Benchmark for C8H36N4O16P4 (P-1)

### Volume
| source | value | notes |
|---|---|---|
| expt. | 8.66 Å³/atom | 296 K, diffraction |
| r²SCAN+rVV10 | 8.31 Å³/atom | calculated |